| Formula | Space group | Case | Theory | Remark | Calculated bandgap [eV] | expt. |
|---|---|---|---|---|---|---|
| wurtzite-derived magnesium germanium nitride | - | - | HSE | - | 4.14 | MgGeN2 (Pna21): band gap 4.28 eV (film, optical transmittance) |
| SrRh2Sn2 | I4/mmm, tetragonal | - | PBEsol+DMFT | - | 0.00 | - |
| Ba2LaPdO6 | Fm-3m, cubic | - | HSEsol | - | 0.00 | - |
| Mg2Cd2Se2TeS | P1, triclinic | - | GGA-PBEsol | - | 1.42 | - |
| HfSn4S6Se4 | P3m1, trigonal | +1.5% biaxial strain in the (0001) plane | HSE06+D3(BJ) | - | 1.16 | - |
| TaPt5 | P2/m, monoclinic | - | HSE | - | 0.00 | - |
| KNO3 (potassium nitrate) | R3m, rhombohedral | - | GW (G0W0@PBEsol) | - | 7.05 | - |
| WPd2Ag | P4/mmm | -0.75% biaxial strain in the (001) plane | rMS-RPBEl | - | 0.00 | - |
| NiCuN | P4/nmm, tetragonal | at 12 GPa | HSE | doubtful: it relaxed to a cell whose proportions differ from the given one's by over 8% | 0.00 | - |
| CaSc2Te3 | P-3m1, trigonal | on the lattice of CaY2Te3 | HSE | - | 0.00 | - |
| Sr4GeSe5 | I4, tetragonal | - | LDA | - | 2.00 | - |
| zircon-type yttrium orthovanadate | - | -4.5% biaxial strain in the (001) plane, other dimensions held | HSE | - | 4.57 | unstrained YVO4 (I41/amd): band gap 3.7 eV (phosphor host, Eu activated) |
| ZnIn2GeO6 | R-3, rhombohedral | - | vdW-DF | - | 1.61 | - |
| BaSc2Te4 | Cccm | - | HSE | - | 2.36 | - |
| TiMoN | Pmn21 | - | BEEF-vdW | - | 0.00 | - |
| Cu2SiO3 | Cmc21, orthorhombic | - | CAM-B3LYP | - | 6.06 | - |